First-principles data

- rhombohedral InCdZn₂Ca₂Ba (space group #160): r²SCAN a-axis lattice constant 4.788 angstrom, c-axis lattice parameter 31.68 angstrom, ρ 4.558 g/cm³, mean NN distance 3.017 angstrom
- AlGa3Te3Se (space group Cm), +1% biaxial strain in the (001) plane: HSE06+D3 a-axis lattice constant 6.983 angstrom, b lattice parameter 4.036 angstrom, c-axis lattice parameter 16.98 angstrom, ρ 4.845 g/cm³, mean NN distance 2.544 angstrom, shortest Ga nearest-neighbour distance 2.444 angstrom
- Ir2AgCu3Al2 (space group R3m), -2% biaxial strain in the (0001) plane: r²SCAN a-axis lattice constant 4.161 angstrom, c-axis lattice parameter 20.81 angstrom, ρ 11.77 g/cm³, mean NN distance 2.516 angstrom, shortest Ag nearest-neighbour distance 2.526 angstrom, maximum first-shell bond length around silver 2.632 angstrom
- triclinic C₄N₅O₃ (space group #2), at 4.5 GPa: r2SCAN+D3(BJ) a-axis lattice constant 3.771 angstrom, b lattice parameter 7.412 angstrom, c-axis lattice parameter 9.051 angstrom, ρ 2.311 g/cm³, mean NN distance 1.319 angstrom
- B20 MnSi: r²SCAN a-axis lattice constant 4.556 angstrom, ρ 5.830 g/cm³, mean NN distance 2.319 angstrom [lab value: a = 4.548 Å (B20 (FeSi type)), density = 5.9 g/cm³ (cubic)]
- monoclinic GeH₃BCl₅PPb (space group #11), at 1 GPa: r2SCAN+D3(BJ) a-axis lattice constant 8.262 angstrom, b lattice parameter 6.832 angstrom, c-axis lattice parameter 10.41 angstrom, ρ 2.906 g/cm³, mean NN distance 1.899 angstrom, mean distance d_avg of the 4 nearest atoms from the Pb site 2.435 angstrom
- orthorhombic CO₂ (space group #64), at 2 GPa: r2SCAN+rVV10 a-axis lattice constant 5.037 angstrom, b lattice parameter 4.565 angstrom, c-axis lattice parameter 6.259 angstrom, ρ 2.031 g/cm³, mean NN distance 1.159 angstrom, shortest C nearest-neighbour distance 1.159 angstrom [lab value: CO2 (solid, Pa-3) at ambient pressure: density = 1557 kg/m³ (198 K)]
- trigonal Cu₇Si₂ (space group #164): r²SCAN a-axis lattice constant 4.037 angstrom, c-axis lattice parameter 7.444 angstrom, ρ 7.918 g/cm³, mean NN distance 2.433 angstrom, shortest Cu nearest-neighbour distance 2.401 angstrom, maximum first-shell bond length around copper 2.896 angstrom
- tetragonal Bi₂TmO₄Cl (space group #123): GGA-PBEsol a-axis lattice constant 3.824 angstrom, c-axis lattice parameter 8.841 angstrom, ρ 8.816 g/cm³, mean NN distance 2.374 angstrom [lab value: a = 3.833, c = 8.868 Å (diffraction)]
- Lu3Ru2Al (space group P4/mmm): r²SCAN a-axis lattice constant 3.382 angstrom, c-axis lattice parameter 10.22 angstrom, ρ 10.71 g/cm³, mean NN distance 2.887 angstrom, shortest Ru nearest-neighbour distance 2.835 angstrom, maximum first-shell bond length around ruthenium 2.929 angstrom
- Ti3FeTe6 (space group R-3): r²SCAN a-axis lattice constant 6.598 angstrom, c-axis lattice parameter 18.81 angstrom, ρ 6.778 g/cm³, mean NN distance 2.670 angstrom
- Co2Ag2Ir3 (space group Cm), -1.6% biaxial strain in the (001) plane: GGA-PBEsol a-axis lattice constant 9.036 angstrom, b lattice parameter 2.650 angstrom, c-axis lattice parameter 7.955 angstrom, ρ 15.91 g/cm³, mean NN distance 2.546 angstrom, shortest Ir nearest-neighbour distance 2.502 angstrom
- rhombohedral ScNaTe₂ (space group #166): r²SCAN a-axis lattice constant 4.235 angstrom, c-axis lattice parameter 22.36 angstrom, ρ 4.635 g/cm³, mean NN distance 3.015 angstrom
- orthorhombic CHN (space group Imm2): HSE06+D3 (remark: doubtful: two programs disagree under rVV10) a-axis lattice constant 3.899 angstrom, b lattice parameter 4.967 angstrom
- tetragonal Ga₂Fe₅Si (space group #139), +0.75% biaxial strain in the (001) plane: GGA-PBEsol a-axis lattice constant 3.963 angstrom, c-axis lattice parameter 11.21 angstrom, ρ 8.431 g/cm³, mean NN distance 2.400 angstrom, shortest Si nearest-neighbour distance 2.381 angstrom, maximum first-shell bond length around silicon 2.381 angstrom
- monoclinic ZrCdSi₂O₇ (space group #5): r²SCAN a-axis lattice constant 6.819 angstrom, b lattice parameter 8.631 angstrom, c-axis lattice parameter 4.737 angstrom, ρ 4.537 g/cm³, mean NN distance 1.721 angstrom, lattice parameter β (conventional cell) 102.5 deg
- monoclinic NiCu₅Co₄ (space group #10), -0.8% uniaxial strain along [100]: r²SCAN a-axis lattice constant 4.450 angstrom, b lattice parameter 2.449 angstrom, c-axis lattice parameter 10.48 angstrom, ρ 9.098 g/cm³, mean NN distance 2.432 angstrom, shortest Cu nearest-neighbour distance 2.437 angstrom
- rhombohedral Sb₂Se₂Te (space group #166): HSE06+D3 a-axis lattice constant 4.091 angstrom, c-axis lattice parameter 29.70 angstrom, ρ 6.122 g/cm³, mean NN distance 2.856 angstrom, shortest Te nearest-neighbour distance 3.128 angstrom, maximum first-shell bond length around tellurium 3.128 angstrom [lab value: a = 4.12, c = 29.5 Å (hexagonal, single crystal, approximate, end of single-phase solid solution range)]
- tetragonal Co₂NiTi (space group #123), at 2.5 GPa: GGA-PBEsol a-axis lattice constant 3.536 angstrom, c-axis lattice parameter 3.524 angstrom, ρ 8.459 g/cm³, mean NN distance 2.496 angstrom, shortest Co nearest-neighbour distance 2.496 angstrom, maximum first-shell bond length around cobalt 2.500 angstrom
- trigonal AlCoFe (space group #156): GGA-PBEsol a-axis lattice constant 3.965 angstrom, c-axis lattice parameter 4.893 angstrom, ρ 7.068 g/cm³, mean NN distance 2.413 angstrom
- tetragonal SnMg₂Te₄ (space group #121): HSE a-axis lattice constant 6.510 angstrom, c-axis lattice parameter 12.07 angstrom, ρ 4.399 g/cm³, mean NN distance 2.772 angstrom
- tetragonal LuSb₂O₄Cl (space group #123): r²SCAN a-axis lattice constant 3.743 angstrom, c-axis lattice parameter 8.742 angstrom, ρ 7.021 g/cm³, mean NN distance 2.312 angstrom
- monoclinic ordered PbZn₀.₅Hg₀.₅Te₂ (space group #10), at 1.5 GPa: r²SCAN a-axis lattice constant 7.550 angstrom, b lattice parameter 4.344 angstrom, c-axis lattice parameter 7.578 angstrom, ρ 8.439 g/cm³, mean NN distance 3.003 angstrom, shortest Hg nearest-neighbour distance 3.017 angstrom
- triclinic C₁₂H₈Br₂AuN₄ (space group #2), at 5 GPa: r2SCAN+D3(BJ) a-axis lattice constant 6.401 angstrom, b lattice parameter 6.929 angstrom, c-axis lattice parameter 7.581 angstrom, ρ 3.381 g/cm³, mean NN distance 1.279 angstrom, shortest H nearest-neighbour distance 1.077 angstrom
- monoclinic GaZn₂AlNi₃ (space group #12), -0.8% biaxial strain in the (010) plane: r²SCAN a-axis lattice constant 5.605 angstrom, b lattice parameter 8.039 angstrom, c-axis lattice parameter 4.873 angstrom, ρ 7.439 g/cm³, mean NN distance 2.438 angstrom, shortest Zn nearest-neighbour distance 2.437 angstrom
- orthorhombic NaHCl₂ (space group #58), +1.5% uniaxial strain along [010]: HSE a-axis lattice constant 5.849 angstrom, b lattice parameter 7.053 angstrom, ρ 1.823 g/cm³, mean NN distance 1.875 angstrom, shortest Cl nearest-neighbour distance 1.549 angstrom, maximum first-shell bond length around chlorine 1.549 angstrom
- monoclinic Al₄SiO₈ (space group #12), -3.6% biaxial strain in the (001) plane: HSE a-axis lattice constant 11.35 angstrom, b lattice parameter 2.748 angstrom, c-axis lattice parameter 9.107 angstrom, ρ 3.736 g/cm³, mean NN distance 1.754 angstrom, shortest Si nearest-neighbour distance 1.737 angstrom [lab value: unstrained Al4SiO8 (2:1 mullite, Pbam): density = 3.125 g/cm³ (298 K, X-ray diffraction)]
- tetragonal ZnNi₃Y₂Ge₄ (space group #115), at 12 GPa: r²SCAN a-axis lattice constant 3.941 angstrom, c-axis lattice parameter 9.629 angstrom, ρ 7.882 g/cm³, mean NN distance 2.439 angstrom, shortest Ge nearest-neighbour distance 2.253 angstrom, maximum first-shell bond length around germanium 2.404 angstrom
- Fe2PtPdNi4 (space group P4/mmm): GGA-PBEsol a-axis lattice constant 3.632 angstrom, c-axis lattice parameter 7.196 angstrom, ρ 11.33 g/cm³, mean NN distance 2.556 angstrom
- rhombohedral ordered Cd₀.₆Zn₀.₄Se₀.₆Te₀.₄ (space group #160), at 4 GPa: r²SCAN a-axis lattice constant 3.936 angstrom, c-axis lattice parameter 49.32 angstrom, ρ 7.230 g/cm³, mean NN distance 2.772 angstrom
- trigonal Ge₆SiC (space group #156), -1.2% biaxial strain in the (0001) plane: r²SCAN a-axis lattice constant 3.768 angstrom, c-axis lattice parameter 12.60 angstrom, ρ 5.103 g/cm³, mean NN distance 2.252 angstrom, shortest C nearest-neighbour distance 1.988 angstrom, maximum first-shell bond length around carbon 1.988 angstrom
- InAl3P4 (space group Amm2), +1% biaxial strain in the (100) plane: GGA-PBEsol a-axis lattice constant 3.913 angstrom, b lattice parameter 7.958 angstrom, c-axis lattice parameter 11.24 angstrom, ρ 3.032 g/cm³, mean NN distance 2.396 angstrom, shortest P nearest-neighbour distance 2.362 angstrom